Simulation summary

barium lead molybdenum oxide BaPbMo₂O₈ (No. 82) by HSE06@PBE => computed Eg 4.5 eV
α-GeTe (No. 160), (0001) biaxial strain, ε = +0.75% by DFT-r2SCAN => mean atomic volume 28 Å^3/atom [measured: unstrained GeTe (Fm-3m): volume 26.81 Å³/atom (diffraction)]